compound & symmetry & case & method & remark & highest optical phonon frequency at Γ [cm^-1] & observed \\
\hline
rhombohedral CsAcOSe & R3m & - & GGA-PBEsol & without LO-TO splitting & 275 & - \\
tetragonal Nb₂PtPd & I4/mmm & - & GGA-PBEsol & without LO-TO splitting & 248 & - \\
tetragonal HfZrIn & P4/nmm & - & r²SCAN & without LO-TO splitting & 179 & - \\
cubic Sc₄O & Pm3̄m & - & GGA-PBEsol & without LO-TO splitting & 341 & - \\
tetragonal Na₂CsNbO₄ & I4̄2m & -3% biaxial strain in the (001) plane & GGA-PBEsol & without LO-TO splitting & 809 & - \\
tetragonal Ga₃PAs₂ & I4̄m2 & +1.2% biaxial strain in the (001) plane & GGA-PBEsol & without LO-TO splitting & 340 & - \\
orthorhombic KGaO₂ (potassium metagallate) & Pna2₁ & on the lattice of KAlO2 & HISS & without LO-TO splitting & 871 & - \\
2H-tungsten(IV) selenide & - & +2.25% shear strain between [1-100] and [11-20] & LDA & without LO-TO splitting & 309 & unstrained WSe2 (P63/mmc): highest zone-centre phonon 310 cm⁻¹ (resonant Raman scattering) \\